Simulation summary

| formula | space group | system | method | remark | result | measured |
|---|---|---|---|---|---|---|
| ferroelectric LiTaO3 | R3c | - | r2SCAN meta-GGA | - | volume per atom 10.5 Å3/atom | volume = 10.56 Å³/atom (diffraction) |
| monoclinic GaAlInP2As | Cm | point defect O_P (next to 2 Al and 2 Ga), sublattice concentration 1/12 | r2SCAN meta-GGA | - | calculated max. energy gap near E_F 0.552 eV; calculated HOMO-LUMO gap 0.000 eV | - |
| rhombohedral ZnSnPAs | R3m | - | DFT (PBE) | - | N(E) within ~0.4 eV of E_F 0.142 states/eV per atom | - |
| rhombohedral Ba3Mn2O8 | R-3m | point defect Vac_Ba[0] (6-fold site), 26 atoms/cell | r2SCAN meta-GGA | - | total magnetization of the cell 6 μB; largest single-site spin moment (m_max) 1.635 μB | - |
| Hf2TaNbN4 | P3m1 | Sb substituting for Ta, 1 in 4 | DFT (PBE) | - | ΔE_sub 5.35 eV | - |
| Ga2Al2P3As | Cm | (010) surface, 9.8 Å film | HSE06@PBE | - | calculated minimum vertical band gap 1.994 eV | - |
| monoclinic Sn2SSe | P2_1/m | two-dimensional crystal, 1-layer | PBE+rVV10L | - | cleavage energy 0.47 J/m^2 | - |
| hexagonal WN | P-6m2 | (11-20) surface, 10.0 Å thick film | MACE-MPA-0 (machine-learned potential) | - | E_surf 2.25 J/m^2 | - |
| trigonal Al3As2Sb | P3m1 | (11-20) surface, 8.3 Å thick film | vdW-DF2 | - | calculated E_gap 1.13 eV | - |
| LaC2 | - | (110) film, about 14 Å thick, with Sr for the outermost La | r2SCAN meta-GGA | - | electron work function 2.31 eV | - |
| rhombohedral Sc2Y | R-3m | (11-20) surface, 6.7 Å thick film | DFT (PBEsol) | - | E_surf 1.23 J/m^2 | - |
| triclinic In5AlAs6 | P1 | point defect Al_As[0] (site 1 of 6), 24-atom supercell, elemental reference states | DFT (PBE) | doubtful | defect formation energy 1.95 eV | - |
| monoclinic TaNbO5 | P2/m | point defect Vac_Ta[0], 28 atoms/cell | DFT (PBEsol) | - | mean outward displacement of first-shell atoms from the defect site 0.144 Å; maximum atomic displacement in the host lattice 0.635 Å | - |
| PtPdGeSi | P21/m | (010) surface, 5.4 Å film | DFT (PBEsol) | - | N(E) within ~0.2 eV of E_F 0.473 states/eV per atom | - |
| w-BN | P6_3mc | (11-20) surface, 6.4 Å thick film | GLLB-SC | - | calculated minimum vertical band gap 6.697 eV | BN (hexagonal (h-BN), P63/mmc): smallest direct gap = 6.4 eV (film, 300 K, photocurrent spectroscopy) |
| cubic Mg2Ge | - | point defect Ge_Mg[0], 24 atoms/cell | revTPSS | - | calculated HOMO-LUMO gap 0.000 eV | - |
| monoclinic Sc3Al2N5 | C2/m | (100) surface, 17.7 Å thick film | MACE-MPA-0 (machine-learned potential) | - | E_surf 2.66 J/m^2 | - |
| rhombohedral AgCrSe2 | R3m | point defect Cu_Ag, sublattice concentration 1/7 | DFT (PBEsol) | - | ΔE_sub 0.11 eV | - |
| rhombohedral KYS2 | R-3m | (11-20) surface, 6.1 Å thick film | HSE06 hybrid DFT | - | VBM depth below vacuum 4.84 eV | - |
| Pb3CdS4 | R-3m | (11-20) surface, 4.1 Å film | DFT (PBEsol) | - | E_surf 0.24 J/m^2 | - |
| chalcopyrite ZnGeP2 | I-42d | - | DFT (PBEsol) | - | calculated E_gap 1.11 eV | band gap = 2.2 eV |
| monoclinic MgZnO2 | C2/m | - | DFT (PBEsol) | - | separation of the closest pair of atoms 2.099 Å | - |
| monoclinic Mn3Co2Ni7 | P2/m | point defect Vac_Ni[0] (site 2 of 5), 24 atoms/cell | r2SCAN meta-GGA | - | mean outward displacement of first-shell atoms from the defect site -0.011 Å; maximum atomic displacement in the host lattice 0.074 Å | - |
| trigonal SnSi5C6 | P31m | point defect Al_Si (site 2 of 2), sublattice concentration 1/15 | r2SCAN meta-GGA | - | ΔE_sub 1.33 eV | - |
| rhombohedral Sc3InN4 | R-3m | point defect Vac_N[0] (next to 6 Sc), 32-atom supercell, elemental reference states | RPBE | doubtful: it includes the strain energy of another functional's geometry | defect formation energy 3.40 eV | - |
| 2H-WS2 | - | point defect Vac_S[0], 24 atoms/cell | r²SCAN+D3(BJ) | - | calculated max. energy gap near E_F 0.507 eV; calculated HOMO-LUMO gap 0.507 eV | undoped WS2 (P63/mmc): band gap = 1.35 eV (indirect, bulk) |
| monoclinic TiW | P2_1/m | (001) surface, 15.4 Å thick film | DFT (PBE) | - | electron work function 2.73 eV | - |
| tetragonal CaBe2Ge2 | P4/nmm | (100) surface, 10.1 Å thick film | DFT-LDA | - | N(E) within ~0.2 eV of E_F 0.351 states/eV per atom | - |
| B1 HfN | - | (001) surface, 11.3 Å thick film | PW91 | doubtful: it includes the strain energy of another functional's geometry | E_surf 1.46 J/m^2 | - |
| monoclinic VBrCl | Cm | - | HSE06 hybrid DFT | - | calculated max. energy gap near E_F 3.954 eV; calculated HOMO-LUMO gap 3.954 eV; largest single-site spin moment (m_max) 2.460 μB | - |
| trigonal InAl2As3 | P3m1 | - | HSE06@PBE | - | calculated minimum vertical band gap 1.343 eV | - |
| rhombohedral GaAlN2 | R3m | (11-20) surface, 4.7 Å thick film | WC | - | VBM depth below vacuum 5.39 eV | - |